r2SCAN gives Na2NiZnO4 [P2/m, No. 10] (+2.4% uniaxial deformation along [100]) a lattice constant a of 5.380 Å, a lattice constant b of 2.918 Å, a lattice constant c of 5.508 Å, a density of 4.777 g/cm³, a mean distance to the nearest neighbour of 2.040 Å and a shortest distance from Ni to its first shell of neighbours of 1.923 Å.

Experiment gives Ag2S (α, monoclinic, P21/c) a density of 7.234 g/cm³ (pycnometric). r2SCAN predicts that Ag2S (silver sulfide) [P212121, No. 19] has a lattice constant a of 4.329 Å, a lattice constant b of 6.920 Å, a lattice constant c of 7.328 Å, a density of 7.498 g/cm³ and a mean distance to the nearest neighbour of 2.575 Å.

r2SCAN predicts that Pd5Ag3 [Cmmm, No. 65] has a lattice constant a of 7.881 Å, a lattice constant b of 8.087 Å, a lattice constant c of 3.946 Å, a density of 11.30 g/cm³ and a mean distance to the nearest neighbour of 2.787 Å.

r2SCAN predicts that PbCaO2 [Pnma, No. 62] (at 8 GPa) has a lattice constant a of 5.679 Å, a lattice constant b of 3.617 Å, a lattice constant c of 12.06 Å, a density of 7.491 g/cm³, a mean distance to the nearest neighbour of 2.232 Å and a mean distance from the Ca site to its 5 nearest neighbours of 2.271 Å.

r2SCAN predicts that NbCu [P63/mmc] has a lattice constant a of 4.009 Å, a lattice constant c of 4.688 Å, a density of 7.961 g/cm³ and a mean distance to the nearest neighbour of 2.469 Å.

r2SCAN predicts that VRh2Pt [Ama2, No. 40] has a lattice constant a of 4.316 Å, a lattice constant b of 9.430 Å, a lattice constant c of 5.424 Å, a density of 13.60 g/cm³ and a mean distance to the nearest neighbour of 2.658 Å.

r2SCAN predicts that ordered Cd0.5Zn0.5S [P-4m2, No. 115] (+1.6% uniaxial deformation along [001]) has a lattice constant a of 3.930 Å, a lattice constant c of 5.801 Å, a density of 4.484 g/cm³, a mean distance to the nearest neighbour of 2.400 Å, a shortest distance from Zn to its first shell of neighbours of 2.355 Å and a longest distance from Zn to its first shell of neighbours of 2.355 Å.

r2SCAN gives CaLaIrZn [Amm2, No. 38] a lattice constant a of 4.136 Å, a lattice constant b of 4.170 Å, a lattice constant c of 11.40 Å, a density of 7.374 g/cm³ and a mean distance to the nearest neighbour of 2.824 Å.

r2SCAN predicts that Sc3Ru2Al [P4/mmm] has a lattice constant a of 3.263 Å, a lattice constant c of 9.800 Å, a density of 5.791 g/cm³ and a mean distance to the nearest neighbour of 2.774 Å.

HSE06 predicts that Ag2ScF5 [Immm, No. 71] (at 6 GPa) has a lattice constant a of 3.989 Å, a lattice constant b of 5.551 Å, a lattice constant c of 9.935 Å, a density of 5.369 g/cm³ and a mean distance to the nearest neighbour of 2.094 Å.

r2SCAN predicts that LaAg2GeSi [I4mm] (-1.2% biaxial strain in the (001) plane) has a lattice constant a of 4.284 Å, a lattice constant c of 10.92 Å, a density of 7.544 g/cm³, a mean distance to the nearest neighbour of 2.641 Å, a shortest distance from Ge to its first shell of neighbours of 2.398 Å and a longest distance from Ge to its first shell of neighbours of 2.685 Å.

r2SCAN predicts that Sr2GeO4 (strontium orthogermanate) [Fddd, No. 70] has a lattice constant a of 6.574 Å, a lattice constant b of 10.46 Å, a lattice constant c of 13.05 Å, a density of 4.615 g/cm³, a mean distance to the nearest neighbour of 1.970 Å and a mean distance from Ge to its 4 nearest neighbours of 1.767 Å.

r2SCAN gives Cu2ScAlSe4 [I-42m, No. 121] (biaxially strained by +1.5% in the (001) plane) a lattice constant a of 5.847 Å, a lattice constant c of 10.78 Å, a density of 4.642 g/cm³, a mean distance to the nearest neighbour of 2.437 Å, a shortest distance from Sc to its first shell of neighbours of 2.598 Å and a longest distance from Sc to its first shell of neighbours of 2.598 Å.

In experiments on Ta3AlC2 (P63/mmc) at ambient pressure, a = 3.09, c = 19.16 Å and the density is 12.2 g/cm³ (theoretical density from lattice parameters). r2SCAN predicts that Ta3AlC2 [P63/mmc] (at 4 GPa) has a lattice constant a of 3.071 Å, a lattice constant c of 19.09 Å, a density of 12.65 g/cm³, a mean distance to the nearest neighbour of 2.290 Å, a shortest distance from C to its first shell of neighbours of 2.178 Å and a longest distance from C to its first shell of neighbours of 2.202 Å.

HSE06 predicts that LiAlSe2 (lithium aluminum selenide) [I-42d, No. 122] has a lattice constant a of 5.867 Å, a lattice constant c of 10.78 Å, a density of 3.435 g/cm³, a mean distance to the nearest neighbour of 2.436 Å and a mean distance from Se to its 4 nearest neighbours of 2.476 Å.

Experiment gives unstrained ZnS (4H, P63mc) a = 3.82, c = 12.48 Å. Experiment gives unstrained ZnS (phase not stated) a density of 4.05 g/cm³. HSE06 gives 4H-zinc sulfide (-0.5% uniaxial deformation along [0001]) a lattice constant a of 3.847 Å, a lattice constant c of 12.51 Å, a density of 4.037 g/cm³, a mean distance to the nearest neighbour of 2.351 Å, a shortest distance from Zn to its first shell of neighbours of 2.349 Å and a longest distance from Zn to its first shell of neighbours of 2.353 Å.

Measurements on Ag3In (Pm-3m) find a = 4.144 Å (diffraction). r2SCAN predicts that α′-Ag3In has a lattice constant a of 4.188 Å, a density of 9.908 g/cm³, a mean distance to the nearest neighbour of 2.962 Å, a shortest distance from In to its first shell of neighbours of 2.962 Å and a longest distance from In to its first shell of neighbours of 2.962 Å.

r2SCAN gives AlBN2 [P-4m2, No. 115] (at 2.5 GPa) a lattice constant a of 2.789 Å, a lattice constant c of 8.179 Å, a density of 3.436 g/cm³, a mean distance to the nearest neighbour of 1.708 Å, a shortest distance from Al to its first shell of neighbours of 1.824 Å and a longest distance from Al to its first shell of neighbours of 1.831 Å.

r2SCAN gives In2Al2N3Sb [Pm, No. 6] (biaxially strained by -1.5% in the (100) plane) a lattice constant a of 5.959 Å, a lattice constant b of 3.456 Å, a lattice constant c of 6.346 Å, a density of 5.684 g/cm³, a mean distance to the nearest neighbour of 2.036 Å and a shortest distance from N to its first shell of neighbours of 1.844 Å.

r2SCAN predicts that LaPt4Zn [F-43m, No. 216] has a lattice constant a of 7.614 Å, a density of 14.82 g/cm³ and a mean distance to the nearest neighbour of 2.833 Å.

Experiment gives YZnPO (R-3m) a = 3.883 Å. PBEsol predicts that YZnPO [R-3m] has a lattice constant a of 3.846 Å, a lattice constant c of 29.97 Å, a density of 5.224 g/cm³ and a mean distance to the nearest neighbour of 2.293 Å.

r2SCAN predicts that Zr2MoSi6 [C222, No. 21] has a lattice constant a of 4.850 Å, a lattice constant b of 8.536 Å, a lattice constant c of 6.697 Å, a density of 5.354 g/cm³ and a mean distance to the nearest neighbour of 2.584 Å.

r2SCAN predicts that Cs2Te5 [C2/m, No. 12] has a lattice constant a of 12.30 Å, a lattice constant b of 9.591 Å, a lattice constant c of 5.851 Å, a density of 4.904 g/cm³, a mean distance to the nearest neighbour of 3.142 Å and a β of the conventional cell of 117.5 °.

Experiment gives unstrained ZnTe (F-43m) a = 6.101 Å and a density of 5.54 g/cm³ (286 K). r2SCAN gives ZnTe [F-43m] (+1.5% uniaxial strain along [111]) a lattice constant a of 6.131 Å, a density of 5.562 g/cm³, a mean distance to the nearest neighbour of 2.651 Å, a shortest distance from Te to its first shell of neighbours of 2.651 Å, a longest distance from Te to its first shell of neighbours of 2.667 Å and a mean transverse strain of -0.323 %.